Computed values

compound, space group, case, theory, remark, enthalpy of formation [eV atom⁻¹], experimental value
trigonal ZrSn3S7Te, P3m1, -, r²SCAN+rVV10, -, -0.81, -
monoclinic PbCd2SnSe4, C2, -, PET-OMAD-S (machine-learned potential), -, -0.48, -
triclinic Pd2Au5AgHg, P-1, "100% unlike-species pairs, P-1 ordering", DFT (PBEsol), -, -0.07, -
rhombohedral SrB2PtO6, R-3, -, MACE-MPA-0 (machine-learned potential), -, -2.16, -
TiMnIrRu, P-43m, -, HSE06 hybrid DFT, doubtful: it includes the strain energy of another functional's geometry, -0.72, -
tetragonal Ti3Cu4, I4/mmm, -, BEEF-vdW, -, -0.11, formation enthalpy = -68 kJ/mol (calorimetry)
hexagonal LuTe, P-6m2, -, r²SCAN+D3(BJ)-ATM, -, -1.30, -
tetragonal Y5CoHg4, P4/mmm, -, r2SCAN meta-GGA, -, -0.51, -